Simulation summary

## monoclinic Pb₄SnS₅ (space group C2/m), (110) face, slab thickness = 7.8 Å
hybrid DFT (HSE06) results
calculated energy band gap: 1.79 eV
experiment: bulk Pb0.8Sn0.2S (alloy, Pnma): band gap = 1.22 eV (295 K, diffuse reflectance)

## trigonal Zr₃C₂N (space group P3̄m1)
SCAN+rVV10 results
calculated energy band gap: 0.00 eV

## CaVO₃, thin film exposing the (100) face, ~8 Å thick, outermost O replaced by S
HSE12s results
calculated energy band gap: 0.00 eV

## Pd4Se (space group Fdd2)
hybrid DFT (HSE06) results
calculated energy band gap: 0.00 eV
experiment: Pd4Se (P-421c): band gap = 0 eV (a metal, no gap)